First-principles data

With PBE, we obtain for the (11-20) surface of PbCdTe2 (space group R-3m) (4.5 Å film) a VBM depth below vacuum of 4.9 eV.
With PBE, we obtain for the orthorhombic TiO2(001) surface (space group Pnma) (film thickness 4.5 Å) a VBM depth below vacuum of 6.4 eV. As measured, TiO2 (P42/mnm) has an ionisation energy of 7.36 eV (single crystal, (001) face, photoelectron spectroscopy).
With PBE, we obtain for the (10-10) surface of bromellite (BeO) (film thickness 4.7 Å) a VBM depth below vacuum of 6.8 eV.
With optB86b-vdW, we obtain for a sheet of rhombohedral InGaSSe (space group R3m) (number of layers: 3) (remark: doubtful) a VBM depth below vacuum of 5.0 eV.